| crystal | symmetry | system | lab value | theory | remark | result |
|---|---|---|---|---|---|---|
| B₄P₂NSb | P3m1 | - | - | PET-OMAD-S (machine-learned potential) | - | ΔEf 0.09 eV per atom |
| Bi₈Te₃ | R3̄m | at 6 GPa | - | LDA | - | calculated energy band gap 0.00 eV |
| Hg₂Cd₄S₃Se₃ | P3m1 | at 2 GPa | - | SCAN0 | - | calculated smallest valence-to-conduction band gap at the same k-point 1.800 eV |
| Ti₂CoCu | I4/mmm | - | - | LDA (VWN) | - | net spin moment 0.00 Bohr magnetons per atom |
| Ti5Al6 | Cmmm | - | - | r2SCAN | - | density of states within about 0.4 eV of the Fermi energy 0.660 states/eV per atom |
| Hf₄FeIr₃ | I4/mmm | - | - | WC | - | density of states within about 0.2 eV of the Fermi energy 0.708 states/eV per atom; spin polarization near EF 8.16 %; largest on-site spin moment 1.404 μB |
| C₅H₅Br₂N | Pca2₁ | at 4.5 GPa | C5H5Br2N (Pca21) at ambient pressure: volume 13.59 Å³/atom (293 K, diffraction) | vdW-DF3-opt2 | - | volume 10.7 A^3/atom |
| Hg5ZnS2Te4 | P3m1 | +2% uniaxial strain along [1-100], other dimensions held | - | Stillinger-Weber (force field) | - | strain energy 2.735 meV/atom; uniaxial normal stress (compression negative) 1.490 GPa |
| Nb2Re2STe7 | P3m1 | - | - | rVV10 | doubtful | net spin moment 0.08 Bohr magnetons per atom |
| VS | Fm3̄m | - | - | PBEsol+DMFT | not the ground state | maximum long-time d-shell magnetic moment in the paramagnetic phase 2.950 μB; largest instantaneous d-shell magnetic moment 3.078 μB |
| TiMoGe | Pnma | at 5 GPa | - | PBEsol | - | volume 15.1 A^3/atom |
| Ir7Hg | Fm-3m | -0.5% biaxial strain in the (111) plane | - | PBEsol | - | volume 14.6 A^3/atom |
| MgHg₂Zn₃Te₆ | P3m1 | -2.4% biaxial strain in the (10-10) plane | - | PBEsol | - | average electron effective mass 0.05 m0 |
| Ga₂S₂Te | I4₁md | +0.5% uniaxial strain along [100] | - | PBEsol | - | strain energy 0.063 meV/atom; uniaxial normal stress (compression negative) 0.265 GPa |
| Co₄PtNi | P6̄m2 | - | - | HSE06 | - | calculated energy band gap 0.00 eV |
| Sn₂TiS₄Se₂ | P3m1 | - | - | r2SCAN+D3(BJ) | - | ΔEf -0.82 eV per atom |
| Sc₃RhGaAl₂SnGe | Pm | - | - | PBEsol | - | volume 17.9 A^3/atom |
| C₇H₃ClN₂O₂ | P1̄ | +0.75% biaxial strain in the (001) plane | - | rVV10 | doubtful | average electron effective mass 7.20 m0 |
| PdNi₃B₂ | Fmm2 | - | - | r2SCAN | - | density of states within about 0.2 eV of the Fermi energy 0.551 states/eV per atom |
| TeSO4 | C2/c | at 2 GPa | - | r2SCAN | - | calculated smallest valence-to-conduction band gap at the same k-point 3.022 eV |
| Al₅Sb₃Te₃ | Pmm2 | - | - | PET-OMat-S+D3(BJ) (machine-learned potential) | without LO-TO splitting | ω_max(Γ) 355 cm-1 |
| Co4Ga3Pb | P4/mmm | on the lattice of Co4Ga3Ge | - | PBEsol+DMFT | - | maximum long-time d-shell magnetic moment in the paramagnetic phase 0.257 μB; largest instantaneous d-shell magnetic moment 1.347 μB; quasiparticle mass enhancement 1/Z 1.494 |
| MoCo3Si4 | R3 | - | - | HISS | - | volume 11.5 A^3/atom |
| CsRbPtH₄ | I4̄m2 | +2% uniaxial strain along [100] | - | rVV10 | - | calculated smallest valence-to-conduction band gap at the same k-point 2.370 eV |
| MgMnSe₂ | P4̄m2 | +1% biaxial strain in the (001) plane | - | PBEsol | - | mh* (harmonic average over directions) 0.354 m0; largest on-site spin moment 4.280 μB; MAE (positive for easy axis) 0.028 meV/atom; uniaxial magnetocrystalline anisotropy constant Ku (positive for easy axis) 0.178 MJ/m³; atomic orbital magnetic moment (most magnetic element) 0.012 μB; strain energy 0.588 meV/atom |
| ScBr₂I | C2/m | +2.4% biaxial strain in the (001) plane | - | HSE06+D3 | - | calculated smallest valence-to-conduction band gap at the same k-point 3.937 eV; mh* (harmonic average over directions) 0.838 m0; strain energy 5.002 meV/atom; avg. in-plane stress (+ = tension) 0.978 GPa |
| C15 HfW₂ | - | on the lattice of TaW2 | - | PET-MAD-S 1.6 (machine-learned potential) | - | VRH shear modulus G 111.1 GPa; modulus of elasticity (Hill average) 286.4 GPa; stiffness matrix element C11 343.9 GPa; stiffness matrix element C12 168.2 GPa; stiffness matrix element C44 129.9 GPa; Poisson's ratio (Hill) 0.289 |
| wurtzite GaP | - | +2.25% shear strain between [1-100] and [11-20] | - | SevenNet-0 (machine-learned potential) | - | strain energy 0.946 meV/atom; shear component of the stress tensor 0.651 GPa |
| K2TaNbO6 | Cm | +2% uniaxial strain along [001], other dimensions held | KTa0.50Nb0.50O3 (alloy): static permittivity 290 (at 12.5 GHz, 350 nm film on R-plane sapphire, resonant cavity) | r2SCAN | - | static dielectric constant κ 84.9 |
| Al₂Ti₂O₇ | C2/c | +0.75% uniaxial strain along [001] | - | PBEsol | - | strain energy 0.244 meV/atom; uniaxial normal stress (compression negative) 1.016 GPa |
| HfNi₆Ge₆ | P6/mmm | -0.75% biaxial strain in the (0001) plane | - | PBEsol+DMFT | - | calculated energy band gap 0.00 eV |
| MgPtNiIn | F-43m | - | - | HSE06 | - | density of states within about 0.2 eV of the Fermi energy 0.365 states/eV per atom; ⟨vF⟩ 9.497 10⁵ m/s |